Compound	Space group	Case	expt.	Functional	Result
Ga4BAs5	I-4m2	-	-	PBEsol	calculated direct gap Eg,dir 0.446 eV
Hf2SnS4Se2	P3m1	-	-	vdW-DF-C09	calculated direct gap Eg,dir 1.330 eV
Mg5S4Te	I-4m2	+2.25% biaxial strain in the (001) plane	-	r2SCAN	calculated direct gap Eg,dir 2.693 eV
Be2Zn2SeS3	C2	-	-	r²SCAN+D3(BJ)	calculated direct gap Eg,dir 3.332 eV
AlGaN4Sc2	P4/mmm	at a pressure of 3 GPa	-	BEEF-vdW	calculated direct gap Eg,dir 0.790 eV
wolframite-type MgMoO4	-	-	MgMoO4 (C2/m): band gap 4.97 eV (single crystal, optical absorption edge)	HSE06	calculated direct gap Eg,dir 4.102 eV
CuP3Si2	Imm2	at a pressure of 12 GPa	-	PBE0	calculated direct gap Eg,dir 0.802 eV
Li2MgTe4Th	P2/m	-	-	CAM-B3LYP	calculated direct gap Eg,dir 4.317 eV; shear modulus (VRH average) 15.90 GPa; Hill-averaged Young's modulus 40.85 GPa; νH 0.285; polycrystalline longitudinal sound velocity 3.092 km/s; transverse wave speed cT in a polycrystalline solid 1.697 km/s
AlAsGa2P2	Cm	-0.8% uniaxial strain parallel to [100]	-	DD-PBE0	calculated direct gap Eg,dir 2.099 eV
Ag3Na3Sb2	R-3m	-1% uniaxial strain parallel to [0001]	-	r²SCAN0	calculated direct gap Eg,dir 1.909 eV; strain energy Es 0.341 meV atom⁻¹; axial stress under uniaxial loading (tensile positive) -0.421 GPa
Cl4Co4OS3	P3m1	at the lattice parameters of Ir4S3OCl4	-	HSE06	calculated direct gap Eg,dir 2.004 eV; largest local spin magnetic moment μ_spin 0.155 μB
LN-type O3TiZn	-	-	O3TiZn (R-3): band gap 3.1 eV	HSE06	calculated direct gap Eg,dir 4.626 eV
MnO3Si	R-3	biaxially strained by +1.6% in the (0001) plane	-	HSE06	calculated direct gap Eg,dir 5.295 eV; largest local spin magnetic moment μ_spin 4.343 μB; strain energy Es 7.394 meV atom⁻¹; average of the two in-plane principal stresses (tension taken as positive) 7.711 GPa
La4Se3O4	Amm2	-1.6% biaxial strain in the (010) plane	unstrained La4Se3O4 (Amm2): band gap 1.9 eV (powder, diffuse reflectance)	HISS	calculated direct gap Eg,dir 2.215 eV
ScGa4AlN6	P3m1	-	-	LC-ωPBE	calculated direct gap Eg,dir 8.888 eV
Ca6S6Se2Zr	Fm-3m	-	-	rev-vdW-DF2	calculated direct gap Eg,dir 1.970 eV